## tetragonal Mg$_4$ScZn$_5$(101) surface in P4/mmm, tetragonal, 12.8-Å-thick slab
DFT (PBEsol) results
calculated VBM–CBM gap: 0.00 eV

## GeSeTe in P21/m, sheet, 2 layers
DFT (LDA) results
calculated VBM–CBM gap: 0.00 eV

## orthorhombic In$_2$Sn$_5$(100) surface in Immm, orthorhombic, 6.7-Å-thick slab
DFT (PBEsol) results
calculated VBM–CBM gap: 0.00 eV

## ordered Sr0.5Ca0.5InAlSe4 in P422, tetragonal
M06-SX results
calculated VBM–CBM gap: 2.72 eV

## tetragonal Au$_4$Cu(100) surface in I4/m, tetragonal, 9.6-Å-thick slab
DFT (r2SCAN) results
calculated VBM–CBM gap: 0.00 eV

## β-LiSn(001) surface, 17.1-Å-thick slab
optB88-vdW results
calculated VBM–CBM gap: 0.00 eV
measured: bulk LiSn (P2/m): band gap 0 eV (metallic, no gap)

## Hf4SbAs in Cmcm
SG4 results
calculated VBM–CBM gap: 0.00 eV

## monoclinic W$_2$SnS$_5$Te in Cm, monoclinic
rVV10 results
remark: doubtful: the gap is so narrow that the bands may be crossed or inverted
calculated VBM–CBM gap: 0.14 eV

## K8Na4P2BiSb in Imm2
hybrid DFT (HSE06) results
calculated VBM–CBM gap: 0.68 eV

## orthorhombic K$_2$SiF$_2$Br$_2$Cl$_2$ in Fmmm, orthorhombic
DFT (r2SCAN) results
calculated VBM–CBM gap: 4.35 eV

## rhombohedral AuAlS$_2$ in R-3m, rhombohedral
HSEsol results
calculated VBM–CBM gap: 2.37 eV

## orthorhombic Pt$_4$ZnIn$_2$Ga in Fmm2, orthorhombic
hybrid DFT (HSE06) results
calculated VBM–CBM gap: 0.00 eV

## MgPdGa, film with its surfaces parallel to the (10-10) planes, ~8 Å thick, indexed on the ordered crystal's axes, outermost Ga replaced by Y
hybrid DFT (HSE06) results
calculated VBM–CBM gap: 0.00 eV

## cubic Ra$_2$PbTeO$_6$(110) surface in Fm-3m, cubic, 6.2-Å-thick slab
DFT (PBEsol) results
calculated VBM–CBM gap: 2.32 eV

## CoTe2 in C2/m, (110) surface, 10.0 Å film
hybrid DFT (HSE06) results
calculated VBM–CBM gap: 0.00 eV
measured: bulk CoTe2 (Pnnm): band gap 0 eV (a metal, no gap)

## orthorhombic CsBeBr$_3$ in Cmc2$_1$, orthorhombic
hybrid DFT (HSE06) results
calculated VBM–CBM gap: 5.71 eV